Calculated properties

With PBEsol, we obtain for NaZn2 (#191) (remark: without LO-TO splitting) a top optical phonon of 201 cm⁻¹.
With PET-OMAD-S (machine-learned potential), we obtain for KCuH3 (#140) ((001) biaxial strain, ε = +1.5%) (remark: without LO-TO splitting) a top optical phonon of 1593 cm⁻¹.
With PBEsol, we obtain for zinc-blende CdS (F-43m) (at 8 GPa) (remark: without LO-TO splitting) a top optical phonon of 279 cm⁻¹. In experiments on CdS (F-43m), the highest zone-centre phonon is 246 cm⁻¹ (film, 4.1 nm, 100 K, in situ resonant Raman).
With SevenNet-l3i5 (machine-learned potential), we obtain for indium mononitride (remark: without LO-TO splitting) a top optical phonon of 554 cm⁻¹. In experiments on InN (F-43m), the highest zone-centre phonon is 457 cm⁻¹ (film, Raman scattering).
Calculations on YCoGa5 (#123) (P = 1.5 GPa) with PET-MAD-S 1.6 (machine-learned potential) (remark: without LO-TO splitting) yield a top optical phonon of 258 cm⁻¹.
Calculations on α-Ti (P63/mmc) with PET-MAD-S 1.6 (machine-learned potential) (remark: without LO-TO splitting) yield a top optical phonon of 193 cm⁻¹.
Calculations on ErYAg6 (#166) with SevenNet-l3i5 (machine-learned potential) (remark: without LO-TO splitting) yield a top optical phonon of 151 cm⁻¹.
With LDA, we obtain for δ′-LiAl3 (Pm-3m) (remark: without LO-TO splitting) a top optical phonon of 382 cm⁻¹.